{"compound": "In12Ga11Si2P23", "space_group": "Pm", "method": "r²SCAN", "bulk modulus [GPa]": 76}
{"compound": "NaBa2TcO6", "space_group": "Fm-3m", "method": "vdW-DF-cx", "net magnetization [Bohr magnetons per atom]": 0.00}
{"compound": "Sc7HfW11SbO48", "space_group": "P1", "method": "r²SCAN", "volume per atom [A^3/atom]": 18.4}
{"compound": "SiO2", "space_group": "C2/c", "method": "HSE06", "calculated smallest direct gap [eV]": 7.77, "experimental value": "SiO2 (P42/mnm): optical gap = 8.75 eV (single crystal, 290 K, optical absorption threshold)"}